First-principles data

rock salt vanadium monocarbide (Fm-3m, #225), pressurized to 3 GPa by PBEsol → V/N 8.7 Å^3/atom; vs experimental value: VC (Fm-3m) at ambient pressure: volume 9.14 Å³/atom (diffraction)
Pb4AlRuTa2O12 (I4/mmm, #139) by r2SCAN → V/N 12.6 Å^3/atom
BiSbAs2O10 (P-1, #2) by MACE-MPA-0 (machine-learned potential) → V/N 14.7 Å^3/atom
hcp Au (P63/mmc) by PBE+D3 → V/N 17.2 Å^3/atom; vs experimental value: volume 17.77 Å³/atom (diffraction)
GaScAlN3 (Imm2, #44) by PET-OMat-S+D3(BJ) (machine-learned potential) → V/N 9.7 Å^3/atom
RbGaO2 (Fd-3m, #227), biaxially strained by +1% in the (001) plane by LDA → V/N 17.9 Å^3/atom
α-stannous oxide (P4/nmm, #129), P4/nmm starting geometry by LDA → V/N 16.9 Å^3/atom; vs experimental value: volume 17.46 Å³/atom (diffraction)
antifluorite magnesium stannide by PBE → V/N 26.5 Å^3/atom; vs experimental value: volume 25.80 Å³/atom (diffraction)